First-principles data

Task: estimate the vdW-DF3-opt1 result for Au substituting for Ta in LaTaO4 [Cmc21] (1 in 4) (remark: doubtful).
Answer: calculated largest E_g near the Fermi energy 1.531 eV

Q: What does PBEsol give for Cd3Hg2ZnS6 [P3m1]?
A: The calculated largest E_g near the Fermi energy is 0.290 eV and the calculated energy gap between occupied and unoccupied states is 0.290 eV.

Q: What does HISS give for pyrite-type GeN2?
A: The calculated largest E_g near the Fermi energy is 4.624 eV and the calculated energy gap between occupied and unoccupied states is 4.624 eV.

Q: What does HSE06 give for tetragonal AgHg2TlS4 [I-42m, tetragonal]?
A: The calculated largest E_g near the Fermi energy is 0.362 eV and the calculated energy gap between occupied and unoccupied states is 0.362 eV.

Q: What does HSE06 give for monoclinic FeAsO4 [C2, monoclinic]?
A: The calculated largest E_g near the Fermi energy is 4.537 eV, the calculated energy gap between occupied and unoccupied states is 4.537 eV and the maximum local spin moment is 4.010 μB.
In experiments on FeAsO4 (P21/c), the ordered moment is 4.01 μB (for Fe, 4.2 K, time-of-flight neutron powder diffraction).

Task: estimate the HSE06 result for a neutral Se vacancy (site 1 of 4) in Mg2Pb5Se7 [P-1] (28-atom cell).
Answer: calculated largest E_g near the Fermi energy 0.749 eV and calculated energy gap between occupied and unoccupied states 0.749 eV

Q: What does vdW-DF give for a Ta_{Bi} center in hexagonal Bi2Si3O9 [P63/m, hexagonal] (sublattice concentration 1/4)?
A: The calculated largest E_g near the Fermi energy is 2.328 eV and the calculated energy gap between occupied and unoccupied states is 2.328 eV.

Task: estimate the SCAN0 result for In2GaN3 [P31m].
Answer: calculated largest E_g near the Fermi energy 2.035 eV and calculated energy gap between occupied and unoccupied states 2.035 eV